{"formula": "α-MgPd3", "sg": "No. 139", "xc": "LAK", "remark": "doubtful: it includes the strain energy of another functional's geometry", "formation energy [eV/atom]": -0.40}
{"formula": "ordered WSe0.5Te1.5", "sg": "No. 6", "xc": "r2SCAN+D3(BJ)", "volume [Å³/atom]": 24.9}
{"formula": "4H-ZnS", "sg": "P63mc", "xc": "DFT-LDA", "mean electron effective mass [m_e]": 0.16, "experiment": "ZnS (phase not stated): electron mass 0.28 m_e (300 K)"}
{"formula": "CdPbSSe", "sg": "No. 160", "xc": "DFT (PBEsol)", "mean electron effective mass [m_e]": 0.21}
{"formula": "NaBiSe2 (sodium bismuth selenide)", "sg": "No. 166", "xc": "HSE06@PBE", "calculated smallest direct gap [eV]": 1.811}
{"formula": "As2Cl2CrW", "sg": "No. 187", "xc": "LDA (VWN)", "net magnetic moment [μB/atom]": 0.00}
{"formula": "ordered Ta0.5Nb0.5N", "sg": "No. 38", "xc": "MACE-MPA-0 (machine-learned potential)", "formation energy [eV/atom]": -1.10}
{"formula": "C7GeSi8", "sg": "No. 6", "case": "-1.2% uniaxial strain along [001]", "xc": "r2SCAN meta-GGA", "volume [Å³/atom]": 11.3}
{"formula": "boron nitride", "sg": "No. 187", "case": "+1% uniaxial strain along [11-20], other dimensions held", "xc": "rev-vdW-DF2", "energy relative to the unstrained cell [meV/atom]": 2.340, "uniaxial stress, positive in tension [GPa]": 8.673}
{"formula": "InSScSi", "sg": "No. 156", "xc": "vdW-DF-cx", "remark": "doubtful", "density of states within about 0.2 eV of the Fermi level [states/eV per atom]": 0.196}
{"formula": "Al3AsP2", "sg": "No. 156", "xc": "GFN1-xTB (tight binding)", "bulk modulus [GPa]": 69}
{"formula": "Fe2RuCd intermetallic", "sg": "No. 225", "xc": "DFT (PBEsol)", "net magnetic moment [μB/atom]": 1.62}
{"formula": "ordered InSe0.5S0.5", "sg": "No. 160", "xc": "PET-MAD-S 1.6+D3(BJ) (machine-learned potential)", "formation energy [eV/atom]": -0.71}
{"formula": "3R-molybdenum(IV) selenide", "case": "-0.5% biaxial strain in the (0001) plane", "xc": "DFT-LDA", "calculated band gap [eV]": 0.81, "experiment": "MoSe2 (3-layer polytype, R3m): optical gap 1.4 eV (nanostructure, 2 layers, 4 K, photoluminescence)"}
{"formula": "Al6GaN8Sb", "sg": "No. 6", "xc": "r2SCAN+rVV10", "density of states within about 0.4 eV of the Fermi level [states/eV per atom]": 0.061}
{"formula": "VIrS4 (vanadium iridium sulfide)", "sg": "No. 14", "case": "at 5 GPa", "xc": "HSEsol", "net magnetic moment [μB/atom]": 0.34}
{"formula": "arsenic(III) selenide", "sg": "No. 12", "xc": "PET-OMat-S+D3(BJ) (machine-learned potential)", "remark": "without LO-TO splitting", "highest zone-center phonon frequency [cm-1]": 246}
{"formula": "W2MoO9 (tungsten molybdenum oxide)", "sg": "No. 123", "xc": "MACE-MPA-0 (machine-learned potential)", "remark": "without LO-TO splitting", "highest zone-center phonon frequency [cm-1]": 818}
{"formula": "HfLuNO2", "sg": "No. 51", "xc": "MACE-MPA-0 (machine-learned potential)", "remark": "without LO-TO splitting", "highest zone-center phonon frequency [cm-1]": 989}
{"formula": "NiAuSn8 intermetallic", "sg": "No. 21", "case": "+2% biaxial strain in the (001) plane", "xc": "DFT (PBE)", "volume [Å³/atom]": 25.9}
{"formula": "epsilon-copper(I) antimonide", "xc": "DFT (PBE)", "volume [Å³/atom]": 15.6}
{"formula": "ordered Ge0.5Si0.5O2", "sg": "No. 65", "xc": "PET-MAD-S 1.6 (machine-learned potential)", "volume [Å³/atom]": 8.5}
{"formula": "theta-dinickel silicide", "sg": "No. 194", "case": "at 6 GPa", "xc": "r2SCAN meta-GGA", "lattice constant a [Å]": 3.844, "lattice constant c [Å]": 4.873, "density [g/cm³]": 7.747, "mean distance to the nearest neighbour [Å]": 2.292, "mean distance from the Si site to its 11 nearest neighbours [Å]": 2.429, "experiment": "Ni2Si (NiAs type, P63/mmc) at ambient pressure: a = 3.797, c = 4.898 Å; Ni2Si (θ, hexagonal, high-temperature, P63/mmc) at ambient pressure: density 7.91 g/cm³"}
{"formula": "MoCrNi2 intermetallic", "sg": "No. 123", "xc": "DFT (PBE)", "remark": "doubtful", "lowest optical phonon at the zone centre (negative if imaginary) [cm⁻¹]": 134.7}